Calculated properties

Ti4Ni4In2BiSb (I-4) (-1% biaxial strain in the (001) plane) was studied in CHGNet 0.3.0 (machine-learned potential), where its volume per atom equals 17.7 Å^3/atom.
Within r²SCAN, VCo (Cmmm) is found to have a volume per atom of 11.4 Å^3/atom.
BaCa3Be2N4 (Amm2) was studied in GGA-PBEsol, where its volume per atom equals 15.7 Å^3/atom.
KNa2BiBr6 (R3) was studied in HSE, where its volume per atom equals 34.7 Å^3/atom.
HfTa2Ge2Si4 (C222) was studied in r²SCAN, where its volume per atom equals 15.4 Å^3/atom.
chalcopyrite MgSiN2 (I-42d) was studied in DFT-LDA, where its volume per atom equals 10.4 Å^3/atom.
Within GAM, Ta2GaC (R-3m) is found to have a volume per atom of 14.2 Å^3/atom.
Within BLYP, CoB (Pnma) (ε_biax = +3% in the (010) plane) is found to have a volume per atom of 8.3 Å^3/atom. As measured, unstrained CoB (Pnma) has a volume of 7.86 Å³/atom (diffraction).
Within SevenNet-l3i5 (machine-learned potential), Cs2Sr2PBi (P4mm) (ε_biax = +3% in the (100) plane) is found to have a volume per atom of 48.0 Å^3/atom.
AuCd-type NbPt was studied in DFT-LDA, where its volume per atom equals 15.5 Å^3/atom.
L12 TiPd3 (ε_biax = -1% in the (001) plane) was studied in HSE, where its volume per atom equals 14.5 Å^3/atom. Experiment gives unstrained TiPd3 (Pm-3m) a volume of 13.94 Å³/atom (diffraction).
Al4AsSb3 (I-42m) was studied in PET-OMAD-S (machine-learned potential), where its volume per atom equals 27.4 Å^3/atom.